Simulation summary

r²SCAN gives A15 InNb3 (uniaxial strain ε = -0.75% along [110]) a volume of 18.7 Å³ per atom. Experiment gives unstrained InNb3 (Pm-3n) a volume of 18.64 Å³/atom (diffraction).
PET-OMAD-S (machine-learned potential) predicts that GePb4S5 (I4) (under biaxial strain of -1.6% in the (001) plane) has a volume of 24.0 Å³ per atom.